Compound & Space group & Case & Functional & Result & measured \\
\hline
WNb$_2$O$_8$ & Pmmn, orthorhombic & - & HSE06 & computed minimum direct band gap 3.63 eV & - \\
LiGe$_2$N$_3$ & Cmc2$_1$, orthorhombic & C-for-N substitution (C$_{\mathrm{N}}$) & r2SCAN, against HSE06's band edges & donor ionisation energy (E$_C$ − E$_D$) 3.88 eV; dopant acceptor ionization energy E$_A$ − E$_V$ 1.88 eV; distance of the deepest charge transition level from the closer band edge 1.88 eV & - \\
BiMgAsIBr & R3m & - & HSE06+D3 & formation energy -0.78 eV/atom & - \\
LaTlSe$_2$ & R$\bar{3}$m, rhombohedral & - & r2SCAN+rVV10 & hydrogenic acceptor binding energy 16.2 meV; effective Bohr radius of a hydrogenic acceptor 22.6 angstrom; hydrogenic donor binding energy 75.3 meV; hydrogenic donor radius 5.2 angstrom; static permittivity ε$_s$ in the screened Coulomb potential of a point charge 19.6 & - \\
MoHfN & P4/nmm, tetragonal & (001) slab & r2SCAN & surface energy σ 1.57 J/m2 & - \\
Nb2CSe2 & R-3m & - & r2SCAN & magnetic moment per atom 0.00 μB per atom & - \\
ZnCu$_2$SiTeSe$_3$ & Cm, monoclinic & (111) slab & r2SCAN & surface energy σ 0.43 J/m2 & - \\
ReW$_3$Si$_8$ & P4/mmm, tetragonal & - & r2SCAN & formation energy -0.29 eV/atom & - \\
CeLa$_2$PN$_5$ & P4/ncc, tetragonal & - & r2SCAN & volume per atom 14.4 A^3/atom & - \\
SnBeCu$_2$Se$_4$ & I$\bar{4}$, tetragonal & (101) slab & r2SCAN & surface energy σ 0.43 J/m2 & - \\
CsGaS$_2$O$_8$ & P$\bar{3}$, trigonal & (0001) slab & r2SCAN+rVV10 & semilocal IP 5.50 eV; semi-local DFT electron affinity (EA) -0.34 eV & - \\
Al$_3$Cu$_2$Sr & P6/mmm, hexagonal & (10$\bar{1}$0) slab & r2SCAN & surface energy σ 1.09 J/m2 & - \\
MoAg$_2$O$_4$ & Cmcm, orthorhombic & - & r2SCAN+rVV10 & formation energy -1.30 eV/atom & MoAg2O4 (Fd-3m): formation enthalpy -1.245 eV per atom \\
IrB$_6$O$_{12}$ & R$\bar{3}$, rhombohedral & - & r2SCAN+rVV10 & computed E$_{gap}$ 1.00 eV & - \\
Ta$_2$C & P6$_3$mc, hexagonal & - & r2SCAN & volume per atom 13.8 A^3/atom & Ta2C (P-3m1): volume 13.77 Å³/atom (293 K, diffraction) \\
Co$_2$MgCa$_2$Si$_2$ & I4/mmm, tetragonal & - & r2SCAN+rVV10 & bulk modulus K 64 GPa & - \\